First-principles data

Ba3Mo2O7 (space group I4/mmm) by vdW-DF-cx -> softest optical mode frequency at q = 0 (negative if unstable) 76.06 cm⁻¹
cubic rubidium lead iodide (space group Pm-3m) by DFT (PBE) -> Poisson's ratio (Hill) 0.318, longitudinal acoustic velocity (polycrystalline average) 2.320 km s⁻¹, v_t (polycrystal) 1.199 km s⁻¹, θ_D from the mean sound velocity 107.0 K
Sn3Se4Te2 (space group P-3m1) by PBE+D3(BJ) (remark: doubtful: the k-mesh, or the interpolation on it, may be too coarse) -> DOS within ~0.2 eV of E_F 0.263 states/eV per atom
indium(III) bromide, two-dimensional (2D) nanosheet by rSCAN (remark: doubtful: it includes the strain energy of another functional's geometry) -> E_f -1.15 eV atom⁻¹
Ru2CoNi (space group Fm-3m), at a pressure of 6 GPa by DFT (PBEsol) -> volume 11.8 Å³ per atom
HfSnSi2O8 (space group I-4m2), -1.2% (001) biaxial strain by DFT (PBEsol) -> volume 10.5 Å³ per atom
L10 CoPt, opposite spins on successive (001) layers by DFT (PBE) -> DOS within ~0.4 eV of E_F 1.257 states/eV per atom, largest on-site spin moment 1.835 μ_B; vs lab value: CoPt (P4/mmm): ordered moment = 1.7 μB (for Co, on a powder)
rorisite (CaFCl), at a pressure of 2.5 GPa by HSE06@PBE -> calculated band gap 7.25 eV
molybdenum monoarsenide (space group P6_3/mmc) by optB88-vdW -> E_f -0.19 eV atom⁻¹
EuOs4Sb12 (space group Im-3), under uniaxial strain of +1% in the [111] direction by DFT (PBE) -> net magnetization 0.36 μB per atom; vs lab value: unstrained EuOs4Sb12 (Im-3): saturation moment per atom = 0.3529 μB (1.8 K, magnetisation)
Cs2MnAs2O7 (space group Cc) by PBE+U -> lattice constant a 7.985 Å, lattice constant b 13.72 Å, lattice constant c 10.66 Å, β (conventional cell) 110.9 deg
ordered In0.5Ga0.5Se, two-dimensional (2D) nanosheet by PBE0@PBE -> E_vac − E_CBM 3.71 eV
Ga4AsPSb2 (space group Pm) by DFT (PBE) -> mean bond length between the Ga site and its 4 nearest neighbours 2.568 Å
WRu2 (space group P-3m1), with the lattice vectors of WMo2 by PET-OMat-S (machine-learned potential) (remark: without LO-TO splitting) -> highest Γ-point phonon frequency 189 cm⁻¹
nickel (space group Im-3m) by DFT (PBE) -> volume 11.0 Å³ per atom; vs lab value: Ni (Fm-3m): volume = 10.94 Å³/atom (293 K, diffraction)
Sr2TiNbO6 (space group P4/mmm), (110) biaxial strain, ε_∥ = -2.4%, ε_⊥ = 0 by MACE-MPA-0 (machine-learned potential) -> energy relative to the unstrained structure 20.18 meV/atom, ⟨σ_∥⟩ (tension positive) -11.09 GPa